{"compound": "CdZnTe2", "space_group": "P3m1", "system": "+3% biaxial strain in the (0001) plane", "method": "HSE", "calculated minimum direct band gap [eV]": 1.611}
{"compound": "Ga4AlAs5", "space_group": "Imm2, No. 44", "system": "under uniaxial strain of -0.75% in the [100] direction", "lab value": "Al0.2Ga0.8As (alloy, F-43m): band gap 1.76 eV (film, low temperature, -400 mV bias, photocurrent onset)", "method": "HSE06@PBE", "calculated minimum direct band gap [eV]": 1.449}
{"compound": "YAH (yttrium monoaluminate)", "method": "GGA-PBE", "calculated minimum direct band gap [eV]": 4.076}
{"compound": "Mg4ZrSnSi2N8", "space_group": "P1, No. 1", "method": "revTPSS", "calculated minimum direct band gap [eV]": 2.772}
{"compound": "Ga2TeSe", "space_group": "P-6m2, No. 187", "lab value": "GaTe0.5Se0.5 (alloy, monoclinic, C2/m): band gap 1.8 eV (nanostructure, photoluminescence)", "method": "HSE06@PBE", "calculated minimum direct band gap [eV]": 0.749}
{"compound": "Al4TeSeS2", "space_group": "P3m1, No. 156", "method": "HSE", "calculated minimum direct band gap [eV]": 2.042}
{"compound": "zinc metasilicate (ZnSiO3)", "space_group": "Ibam, No. 72", "system": "-2% (100) biaxial strain", "method": "GGA-PBEsol", "calculated minimum direct band gap [eV]": 3.746}
{"compound": "Li2BiCl5", "space_group": "I4/m", "method": "HSE06@PBE", "calculated minimum direct band gap [eV]": 3.054}
{"compound": "MgZnO2", "space_group": "R-3m, No. 166", "system": "under +3.6% shear between [11-20] and [1-100]", "lab value": "MgZnO2 (alloy, P63mc): band gap 4.5 eV (film)", "method": "GGA-PBE", "calculated minimum direct band gap [eV]": 1.996}
{"compound": "Sr3GaNbO7", "space_group": "I4mm, No. 107", "system": "-1% (001) biaxial strain", "method": "GGA-PBEsol", "calculated minimum direct band gap [eV]": 1.159}
{"compound": "GaAlN2", "space_group": "Pm", "system": "+1.5% biaxial strain in the (100) plane, other dimensions held", "method": "GGA-PBE", "calculated minimum direct band gap [eV]": 1.967}
{"compound": "YSeH", "space_group": "P-6m2", "system": "+1.5% biaxial strain in the (0001) plane", "method": "GW (G0W0 from LDA)", "calculated minimum direct band gap [eV]": 2.833}